DFT results

Within PET-MAD-S 1.6 (machine-learned potential), a neutral V_{Pd} center (next to 7 Ag, 1 Mg and 4 Pd) in Ag₅MgPd₆ in C2/m (36-atom host supercell, chemical potentials taken from the elemental phases) is found to have a ΔEf of 0.95 eV.
Within LDA, Bi substituting for Se in chalcopyrite CuBSe2 in I-42d (5% Bi) (remark: doubtful) is found to have a cell spin magnetic moment of 0.002 Bohr magnetons and a largest on-site spin moment of 0.001 Bohr magnetons.
A neutral V_{Te} center (site 3 of 3) in NbS₅Te₃W₃ in P3m1 (36-atom host supercell, chemical potentials taken from the elemental phases) was studied in LDA (remark: doubtful: it includes the strain energy of another functional's geometry), where its ΔEf equals 1.49 eV.
the (010) Al₅AuLaPt surface in Imm2 (10.9 Å thick layer) was studied in vdW-DF-cx (remark: doubtful), where its electronic density of states near the Fermi level (within about 0.2 eV) equals 0.450 states/eV per atom.
Within HSE06, the (110) Pd₂RhV₂ surface in I4/mmm (7.6 Å thick layer) is found to have a calculated Eg of 0.00 eV.
IrNi₅Zn₆ in Cmmm was studied in PBEsol, where its Debye characteristic temperature from elastic data equals 318.7 K.
Within HSE06, the (110) surface of Zr2MnRh in P4/mmm (4.5 Å film) (remark: doubtful: a missing or small moment may come from starting with too little spin, or none) is found to have an E_vac − EF of 3.52 eV.
Within SevenNet-0 (machine-learned potential), a neutral O interstitial in Hf8CN5 in Cm (28-atom cell, from the pure elements) is found to have a ΔEf of -4.91 eV.
ordered Ti₄InN₂Se₀.₅S₀.₅ in Imm2 was studied in PBEsol, where its electronic density of states near the Fermi level (within about 0.4 eV) equals 0.507 states/eV per atom and its ΔE_mix vs. P6̄m2 Ti₄InN₂S and P6̄m2 Ti₄InN₂Se equals 5.676 meV/atom.
Within MACE-MPA-0 (machine-learned potential), La2Ni3Au4 in Fmmm is found to have a volume per atom of 18.8 Å³ per atom.
Within BEEF-vdW, CaGaIr₂Y in Imm2 is found to have an electronic density of states near the Fermi level (within about 0.2 eV) of 0.542 states/eV per atom.
N₁₂OP₆Zn₄ in I4̄3m was studied in r²SCAN, where its unit cell dimension a equals 8.023 Å. Experimentally, it has a = 8.242 Å.
Within PBEsol, ordered Ir₃Te₇.₇₅Se₀.₂₅ in R3 is found to have an electronic density of states near the Fermi level (within about 0.4 eV) of 0.326 states/eV per atom.
P substituting for Se in PdSiS2Se in C2/m (1 in 6) was studied in SOGGA, where its cell spin magnetic moment equals 0.999 Bohr magnetons and its largest on-site spin moment equals 0.231 Bohr magnetons.
Within r2SCAN+rVV10, a neutral Ge_{In} center in GeInNi in F4̄3m (calculated in a cell of 24 atoms) is found to have an electronic density of states near the Fermi level (within about 0.4 eV) of 0.360 states/eV per atom.
the (112̄0) Au₄InMgSc₂ surface in R3̄m (9.4 Å thick layer) was studied in SOGGA, where its E_vac − EF equals 3.99 eV.
A neutral Ga vacancy (site 4 of 5) in In2Ga5AlP8 in P3m1 (48-atom cell, from the pure elements) was studied in r2SCAN+D3(BJ)-ATM, where its ΔEf equals 4.72 eV.
Ge substituting for Ga in MgIr4Zn2Ga in P4/mmm (1 in 4) was studied in PBEsol, where its substitutional energy equals -0.19 eV.
Within PBEsol, discandium carbide in R3̄m is found to have a ΔHf of -0.50 eV atom⁻¹.
the (010) ordered ZnS₀.₆Se₀.₄ surface in Imm2 (9.7 Å thick layer) was studied in r²SCAN, where its calculated Eg equals 2.49 eV.
Within PBEsol, a (100)-oriented film of Ca₂SrZn₂ (film thickness ~9 Å, plane indexed on the ordered lattice, Ba replacing the outermost Ca atoms) is found to have a mean nearest-neighbour (NN) spacing of 2.957 Å, a vertical distance between the top and bottom atoms of 7.462 Å and a distance from a substituted site to the nearest host atom in the film of 3.262 Å.
Within r²SCAN, a neutral Au_{Cr} center in Au₂CrPd in P4/mmm (32-atom host supercell, chemical potentials taken from the elemental phases) (remark: doubtful: it includes the strain energy of another functional's geometry) is found to have a ΔEf of 0.41 eV.
Within r²SCAN, the (100) surface of FeCoPt4Ni2 in I4/mmm (5.7 Å film) is found to have a calculated Eg of 0.00 eV.
A neutral Bi_{Ge} center in Bi₂GeTeY₄ in P2/m (calculated in a cell of 32 atoms) was studied in LDA, where its electronic density of states near the Fermi level (within about 0.4 eV) equals 0.223 states/eV per atom.